Simulation summary

Crystal & Space group & System & Functional & Remark & Theoretical bandgap [eV] & lab value \\
\hline
Be$_2$Zn$_3$S$_5$ & R3m & 10 GPa & HSE06 hybrid DFT & - & 3.49 & - \\
RuNiSi & P4/nmm & - & r2SCAN meta-GGA & - & 0.00 & - \\
PtCo$_2$Ni$_9$ & P4/mmm & 4 GPa & r²SCAN+rVV10 & - & 0.00 & - \\
NaAg$_2$AlF$_6$ & Fm$\bar{3}$m & 4.5 GPa & HSE06 hybrid DFT & - & 4.36 & - \\
K$_4$LiCuAsP & Cm & - & LC-ωPBE & - & 5.98 & - \\
Ta$_2$W$_6$NbMo & Amm2 & - & HSE06 hybrid DFT & - & 0.00 & - \\
C$_4$H$_{10}$N$_2$O$_4$ & P2$_1$2$_1$2$_1$ & (001) in-plane biaxial strain of -1.5%, no out-of-plane cell relaxation & DD-RSH-CAM & - & 9.62 & unstrained C4H10N2O4 (P212121): optical gap 5.1 eV (single crystal, UV-vis absorbance and diffuse reflectance edge) \\
BeCd3Se2Te2 & Pmm2 & - & r²SCAN0 & - & 2.46 & - \\
Cs$_2$Li$_4$WO$_6$ & P$\bar{3}$m1 & - & LDA+U & doubtful: differences from other cells or methods may come from unequal k-meshes, smearings or other settings & 3.09 & - \\
CoCu$_3$ & Pm$\bar{3}$m & - & r2SCAN meta-GGA & - & 0.00 & - \\
LuNiGa$_5$ & P4/mmm & +1.5% (001) biaxial strain & HSE06 hybrid DFT & - & 0.00 & - \\
PbB$_2$O$_3$F$_2$ & P31m & - & M05 & - & 7.78 & - \\
V$_3$Fe$_4$Ga & Pmmm & - & r2SCAN meta-GGA & doubtful & 0.00 & - \\
Nb$_3$SnS$_6$ & P6$_3$22 & - & HSE06 hybrid DFT & - & 0.00 & - \\
ZnSnBr6 & R-3 & - & HSE06 hybrid DFT & - & 1.82 & - \\
PdPtSn$_2$S$_6$ & Cm & - & HSE06 hybrid DFT & - & 1.96 & - \\